DFT results

Calculations on CoAg7 [Fm-3m] with DFT (PBEsol) (remark: not the ground state) yield a spin polarisation near the Fermi level of -50.83 % and a largest spin moment on one atom of 1.708 μB.
As measured, C12H12Br4CuN2 (P-1) has a = 6.244, b = 7.459, c = 9.59 Å (single crystal, 120 K, single-crystal X-ray diffraction, on the paper's own axes). With r2SCAN+D3(BJ), we obtain for C12H12Br4CuN2 [P-1, no. 2] (-0.8% (100) biaxial strain) a lattice constant a of 6.791 Å, a lattice constant b of 7.436 Å, a lattice constant c of 8.356 Å, a density of 2.523 g/cm³, a mean distance to the nearest neighbour of 1.314 Å and a shortest distance from Cu to its first shell of neighbours of 2.421 Å.
Calculations on Nb9Cu [Cmmm, no. 65] with AM05 yield a theoretical band gap of 0.0 eV.
Calculations on SrNiSO6 [P312] (+0.5% biaxial strain in the (0001) plane) with r2SCAN meta-GGA yield a volume of 12 Å³ per atom.
With DFT (PBEsol), we obtain for NbWCo10 [P312, no. 149] (at 1.5 GPa) a theoretical band gap of 0.0 eV.
Calculations on Sr3NiN3 [Cmcm] with r2SCAN meta-GGA (remark: doubtful: two programs disagree under PBEsol) yield a largest spin moment on one atom of 0.464 μB.
With DFT (PBEsol), we obtain for Ir2CoPdSi2 [P3m1, no. 156] (-3% (0001) biaxial strain) a density of states within about 0.4 eV of the Fermi level of 0.630 states/eV per atom, a spin polarisation near the Fermi level of -28.94 %, a largest spin moment on one atom of 1.256 μB, an energy relative to the unstrained cell of 29.71 meV/atom and a mean in-plane stress, positive in tension of -11.78 GPa.
With SCAN, we obtain for PbTa5Ge6 [Cmmm, no. 65] a density of states within about 0.4 eV of the Fermi level of 0.532 states/eV per atom.
When C10Cl8 (P21/c) is measured, the volume is 17.53 Å³/atom (100 K, diffraction). With rVV10, we obtain for C10Cl8 [P21/c, no. 14] a volume of 18 Å³ per atom.
Calculations on PtNO2F6 [Cmmm, no. 65] (-1.6% strain applied along the [010] axis) with rev-vdW-DF2 yield a density of states within about 0.2 eV of the Fermi level of 0.706 states/eV per atom, a spin polarisation near the Fermi level of -71.51 %, a largest spin moment on one atom of 0.454 μB, an energy relative to the unstrained cell of 0.558 meV/atom and a uniaxial stress, positive in tension of -0.578 GPa.
With PET-OMat-S (machine-learned potential), we obtain for V2CoPd9 [P4/mmm, no. 123] (remark: without LO-TO splitting) a highest zone-center phonon frequency of 210 cm⁻¹.
Calculations on Fe4Co3PdB4 [Amm2, no. 38] (applied [100]–[010] shear of +3.6%) with DFT (PBEsol) yield a mean distance to the nearest neighbour of 2.060 Å, a shortest distance from Fe to its first shell of neighbours of 2.071 Å and a longest distance from Fe to its first shell of neighbours of 2.737 Å.